Computed values

r2SCAN+rVV10 predicts that O-site N (5-fold site) in Sr2CrNbO6 (C2/m, monoclinic) (1/18 substitution) (remark: not the ground state) has a total spin magnetic moment of the cell of 8 μ_B and a largest on-site spin moment of 2.430 μ_B.
HSE06 gives the (001) surface of EuMoO4 (I41/a) (8.6 Å film) a net magnetization of 1.17 μB/atom.
HSE06 gives Ta-site Bi (site 1 of 4) in Ta5Nb2MoC8 (C2/m, monoclinic) (1/10 substitution) (remark: doubtful: it includes the strain energy of another functional's geometry) a ΔE_sub of 8.30 eV.
r²SCAN predicts that Cu-site Cd (6-fold site) in CuFeSe2 (P-42m, tetragonal) (1/8 substitution) has a total spin magnetic moment of the cell of 0.909 μ_B and a largest on-site spin moment of 3.466 μ_B.
HSE06 gives the (100) surface plane of BaSrSi (Pnma, orthorhombic) (16.8-Å-thick slab) a CBM depth below vacuum of 1.48 eV.
r2SCAN+rVV10 predicts that the (010) surface plane of Ca2RuSi2 (C2/m, monoclinic) (8.5-Å-thick slab) has a D(E) averaged from about 0.2 eV below to about 0.2 eV above E_F of 0.426 states/eV per atom.
mTASK predicts that HfZr2S4Se2 (P-3m1, trigonal) has a calculated largest eigenvalue gap in the neighborhood of the Fermi level of 1.428 eV and a calculated E_gap (HOMO-LUMO) of 1.428 eV.
r2SCAN+rVV10 gives W2TlInO2Br8 (P-1, triclinic) a mean atomic volume of 25.7 Å3/atom.
r2SCAN+rVV10 gives the (110) surface plane of Sc5CoAg4 (P4/mmm, tetragonal) (4.6-Å-thick slab) a D(E) averaged from about 0.2 eV below to about 0.2 eV above E_F of 0.869 states/eV per atom and a largest on-site spin moment of 1.259 μ_B.
rev-vdW-DF2 gives the (11-20) surface plane of Ti3MoC4 (R-3m, rhombohedral) (6.1-Å-thick slab) a D(E) averaged from about 0.2 eV below to about 0.2 eV above E_F of 0.456 states/eV per atom.
MACE-MPA-0 (machine-learned potential) predicts that Sc4Tl3InSe8 (R-3m) has a ΔE_f of -1.25 eV/atom.
r²SCAN predicts that the (110) surface plane of V2Pt3Zn (P4/mmm, tetragonal) (3.8-Å-thick slab) has a D(E) averaged from about 0.2 eV below to about 0.2 eV above E_F of 1.109 states/eV per atom.
r²SCAN predicts that La3Rh2InGa2 (Amm2) (remark: doubtful: the reference from which the result counts may be unsound) has an excess enthalpy over a mechanical mixture of P-62m La3Rh2In3 and P-62m La3Rh2Ga3 of -7.343 meV/atom.
r²SCAN predicts that Mn4CuAl5 (P4/mmm, tetragonal) has a ΔE_f of -0.31 eV/atom.
HSE06 gives the (010) surface of Sc3BiS6 (P21/m) (3.8 Å film) a calculated band gap of 3.12 eV.
r2SCAN+SOC predicts that a neutral W-on-Sn antisite (site 2 of 2) in WPd12Sn3 (P4/mmm) (32-atom cell, from the pure elements) (remark: doubtful: it includes the strain energy of another functional's geometry) has a defect formation enthalpy ΔH_f of 2.98 eV.
PBEsol gives a neutral Si vacancy in ordered Sn0.25Ge0.625Si0.125 (Cm, monoclinic) (pure-element reservoirs, 32-atom supercell) (remark: doubtful: it relaxed to a cell whose proportions differ from the given one's by over 8%) a defect formation enthalpy ΔH_f of 1.16 eV.
In experiments on U2AsN2 (P-3m1), the ordered moment is 1.6 μB (for U, at 4 K, by neutron diffraction). HSE06 gives U2AsN2 (P-3m1, trigonal) a largest on-site spin moment of 1.276 μ_B.
HSE06 predicts that a (001) film of ZrGe3 (thickness of about 10 Å, with substitution of the outermost Zr by Sc) has a calculated band gap of 0.00 eV.
LDA gives the (100) surface of CrB-type VB (Cmcm) (9.0 Å film) a D(E) averaged from about 0.2 eV below to about 0.2 eV above E_F of 0.677 states/eV per atom.
r2SCAN+rVV10 gives a neutral Ni vacancy in Ti2NiAl (P4/mmm, tetragonal) (32-atom supercell) a D(E) averaged from about 0.4 eV below to about 0.4 eV above E_F of 1.023 states/eV per atom.
r²SCAN predicts that FeNi4Pt4 (I4/mmm, tetragonal) (remark: doubtful: it includes the strain energy of another functional's geometry) has a ΔE_f of -0.19 eV/atom.
HISS predicts that the (100) surface plane of YCuBC (P4/nmm, tetragonal) (5.3-Å-thick slab) has a calculated band gap of 0.00 eV.
PBEsol+D3(BJ) predicts that a neutral Ag interstitial in Ag7Sn (Fm-3m, cubic) (supercell of 32 atoms, under tin-rich conditions) (remark: doubtful: it includes the strain energy of another functional's geometry) has a defect formation enthalpy ΔH_f of 1.95 eV.